hexagonal Pd$_2$S (P6$_3$/mmc, hexagonal)
functional: PBEsol
bulk modulus: 157 GPa

cubic HfFe$_2$Al (Fm-3m, cubic)
functional: AM05
magnetic moment: 0.22 μB per atom

monoclinic CdHgMg$_4$S$_2$Te$_3$Se (Cm, monoclinic), 2/2 superlattice
functional: HSE06
formation energy: -0.97 eV per atom

hexagonal Cu$_5$Al (P-62m, hexagonal)
functional: MACE-MPA-0 (machine-learned potential)
volume: 12.3 Å³ per atom

orthorhombic Sr$_2$LiCuP$_2$ (Pmm2, orthorhombic), 1/1 superlattice
functional: r2SCAN
formation energy: -0.99 eV per atom

tetragonal Nb$_2$CoIrSi$_2$ (P-4m2, tetragonal), 1/1 superlattice
functional: HSE06
calculated band gap: 0.96 eV

orthorhombic Li$_2$MnBr$_4$ (Cmmm, orthorhombic)
functional: WC
volume: 23.0 Å³ per atom

trigonal tin ditelluride (SnTe$_2$) (P-3m1, trigonal)
functional: rev-vdW-DF2
volume: 31.3 Å³ per atom

cubic NbCoSi (F-43m, cubic)
functional: GW (G0W0 from HSE06)
calculated band gap: 0.85 eV

rhombohedral Ca$_4$CdSn$_2$ (R-3m, rhombohedral)
functional: OFR2
remark: doubtful: it includes the strain energy of another functional's geometry
formation energy: -0.61 eV per atom

tetragonal CePt$_4$ (I4/mmm, tetragonal)
functional: PBEsol
density of states within about 0.4 eV of the Fermi level: 1.570 states/eV per atom
shear modulus (Hill average): 30.21 GPa
Young's modulus (Hill average): 86.12 GPa
elastic constant C11: 232.9 GPa
elastic constant C12: 196.5 GPa
elastic constant C13: 161.2 GPa

La2Co2Si3Ge3 (Pmn21), 2 + 2 superlattice
functional: r2SCAN
formation energy: -0.61 eV per atom

SnZnS$_2$, isolated sheet, bilayer, one layer rotated by 180°, S at the hollow site
functional: TASK
remark: doubtful
work function: 2.54 eV

RhSnPb (Cmce), 1 + 1 superlattice
functional: optPBE-vdW
density of states within about 0.4 eV of the Fermi level: 0.480 states/eV per atom

orthorhombic Al$_2$Ga$_2$N$_2$PAs (Amm2, orthorhombic), 1/1 superlattice
functional: r2SCAN
density: 4.359 g/cm³
mean distance to the nearest neighbour: 2.081 Å
lattice constant a: 3.509 Å
lattice constant b: 7.165 Å
lattice constant c: 9.917 Å
mean distance from Ga to its 2 nearest neighbours: 2.085 Å

tetragonal Au$_2$Ga (I4/mmm, tetragonal)
functional: PET-OMAD-S (machine-learned potential)
remark: doubtful: it relaxed to a cell whose proportions differ from the given one's by over 8%
formation energy: -0.12 eV per atom

MnNiSi (Pnma)
functional: PBEsol
density: 6.835 g/cm³
mean distance to the nearest neighbour: 2.295 Å
lattice constant a: 5.735 Å
lattice constant b: 3.525 Å
lattice constant c: 6.813 Å
mean distance from Ni to its 4 nearest neighbours: 2.250 Å
lab value: a = 5.901, b = 3.606, c = 6.902 Å (on the paper's own axes)

tetragonal Zr$_4$Ag (I4/mmm, tetragonal)
functional: HSEsol
density of states within about 0.4 eV of the Fermi level: 0.775 states/eV per atom

tetragonal ordered Ba$_{0.5}$Sr$_{0.5}$CdBiH (P4mm, tetragonal), 1/1 superlattice
functional: r2SCAN
hole mass (harmonic mean over directions): 0.686 m_e
median energy of the optical transitions: 3.069 eV

orthorhombic Co$_2$PtCu$_3$ (Amm2, orthorhombic)
functional: r2SCAN
magnetic moment: 0.67 μB per atom

rhombohedral TaWRu$_4$In$_2$ (R-3m, rhombohedral), 2/2 superlattice
functional: PBEsol
formation energy: -0.09 eV per atom

CuIrAl4 (Pmmn), 2 + 2 superlattice
functional: BEEF-vdW
volume: 16.8 Å³ per atom

orthorhombic CsAg$_2$I$_2$Br (Cmcm, orthorhombic)
functional: SevenNet-l3i5 (machine-learned potential)
formation energy: -0.85 eV per atom

zinc metastannate (ZnSnO$_3$), isolated sheet, parallel-stacked bilayer with O directly above non-interfacial O
functional: rev-vdW-DF2
binding energy of the two layers: 0.338 J/m²